Calculated properties

GGA-PBEsol run on Ge₂Si₃ [P-1], neutral Cu in an interstitial position (Cuᵢ), 30-atom cell finished: largest atomic shift in the host crystal = 0.066 Å
rev-vdW-DF2 run on SbBN₂ [P-3m1], neutral B monovacancy (V_B), 32-atom cell (remark: doubtful: the moment doesn't fit the electron count, so bands are partly filled on this k-mesh) finished: net spin magnetisation per cell = 1.326 μ_B, largest local magnetic moment (spin contribution) = 0.307 μ_B
WC run on SnSi₇ [P3m1] finished: density of states within about 0.4 eV of the Fermi energy = 0.095 states/eV per atom
PBE+D3(BJ) run on Mo₂NbS₃Se₃ [Cm] finished: a-axis lattice constant = 12.16 Å, b-axis length = 3.276 Å, unit-cell parameter c = 9.818 Å, volumetric mass density = 6.118 g/cm³, avg. NN distance r_NN = 2.448 Å, angle between the a and c axes of the conventional cell = 120.9 degrees
HSEsol run on orthorhombic SnSe [Pnma] finished: theoretical energy gap = 1.04 eV [lab value: band gap = 0.83 eV (orthorhombic Pnma layered, 295 K, near-infrared absorption spectroscopy)]
GGA-PBEsol run on AgTaO3 [R-3c], neutral Ag vacancy, 40-atom cell (remark: doubtful: the moment doesn't fit the electron count, so bands are partly filled on this k-mesh) finished: net spin magnetisation per cell = 0.524 μ_B, largest local magnetic moment (spin contribution) = 0.050 μ_B
GGA-PBE run on Al₂GaInO₆ [Cm], neutral Ga on the Al site (Ga_Al) (4-fold site), 30-atom cell finished: avg. 1NN radial relaxation around the defect (+ outward, − inward) = 0.070 Å, largest atomic shift in the host crystal = 0.094 Å
PET-OMat-S (machine-learned potential) run on GaAlAs2 [P3m1], (11-20) surface, 6.0 Å film finished: surface energy per unit area = 0.59 J/m^2
PBE+D4 run on Bi3SbTe6 [Cm] (remark: doubtful: it includes the strain energy of another functional's geometry) finished: enthalpy of formation = -0.20 eV/atom
HSE run on MgSbSe₃ [R-3], free-standing 2D crystal, 1 layer finished: VBM depth below vacuum = 6.49 eV
LAK run on Cd₃Nb₂Sb₃P [R3m] (remark: doubtful: it includes the strain energy of another functional's geometry) finished: energy of mixing ΔE_mix (reference states: Nb₂Cd₃P₄ and Nb₂Cd₃Sb₄, both in space group P-43m) = -11.80 meV/atom
PET-MAD-S 1.6+D3(BJ) (machine-learned potential) run on Sn₃ZrSe₂S₆ [C2/m] finished: G_Hill = 19.19 GPa, Young's modulus E in the Hill approximation = 48.90 GPa, maximum phonon frequency at Γ (simulation cell) = 342.1 cm^-1, energy of mixing ΔE_mix (reference states: ZrSn₃Se₈ and ZrSn₃S₈, both in space group P-3m1) = 3.619 meV/atom, Voigt-Reuss-Hill Poisson ratio ν_VRH = 0.274